hafnium titanium oxide (Hf2Ti2O) in P-3m1
functional: HSE06
B0: 146 GPa

Ga4BSb5 in I-4
functional: PBEsol
B0: 59 GPa

silver copper aluminum sulfide (AgCuAl2S4) in I-42m
functional: PBEsol
B0: 86 GPa

IrCuGaAl intermetallic in Cmme
functional: PET-OMat-S (machine-learned potential)
B0: 169 GPa

MgAl2SeS2Te in P1
functional: SevenNet-0 (machine-learned potential)
B0: 35 GPa

V4FeCo5Al2 intermetallic in I4/mmm
functional: PBEsol
B0: 211 GPa

CrAl2Ga2 in Fmmm
functional: HSE06
B0: 101 GPa

Li2Sr2PBi in P-6m2
functional: PET-OMat-S (machine-learned potential)
B0: 35 GPa

BeLi2SiTe4 in I-4
functional: PET-OMat-S (machine-learned potential)
B0: 30 GPa

Al5NAs4 in Imm2
functional: PBEsol
B0: 82 GPa

zirconium telluride (Zr3Te) in Pm-3n
functional: PET-OMAD-S (machine-learned potential)
B0: 100 GPa

cadmium hafnium nitride (CdHfN2) in R-3m
functional: SevenNet-l3i5 (machine-learned potential)
B0: 179 GPa

Ta2HfW5 intermetallic in Pmm2
functional: PBEsol
B0: 253 GPa

Ba2Ga intermetallic in I4/mcm
functional: HSE06
B0: 17 GPa

AlB2-type MgB2 in P6/mmm
functional: r2SCAN
B0: 155 GPa
experiment: bulk modulus = 155 GPa (hexagonal MgB2 (AlB2 type), powder, 300 K, synchrotron x-ray diffraction in diamond anvil cell)

ordered AlAs0.6Sb0.4 in I-4m2
functional: PBEsol
B0: 64 GPa